AlMgON (space group No. 29) by the RPA on the volume (on r2SCAN's orbitals) -> volume in the random-phase approximation 11.20 Å³/atom
(101)-oriented CoLuC surface (space group No. 14), spin polarization neglected by DFT (PBEsol) -> γ_surf 1.64 J m-2
GaYSrTe₄ (space group No. 162) by DFT (r2SCAN) -> ρ 4.76 g/cm3, signed distance to the hull of all other phases (positive above) 40 meV per atom, E_coh per atom 3.85 eV atom⁻¹
LiFePO4 (space group Pnma) by r2SCAN+U -> volume 10.4 Å³/atom; vs expt.: volume = 10.40 Å³/atom (293 K, diffraction)
(210)-oriented Sn₃Mn₈Nb₄Ge surface (space group No. 221) by DFT (r2SCAN) -> γ_surf 1.51 J m-2
(100)-oriented antifluorite dirhodium phosphide surface by DFT (r2SCAN) -> workfunction 4.94 eV
α-strontium bromide by DFT (r2SCAN) -> relative energy of the rutile phase 29 meV per atom
FeCuSi₂N₄ (space group No. 7) by r2SCAN+rVV10 -> volume 10.1 Å³/atom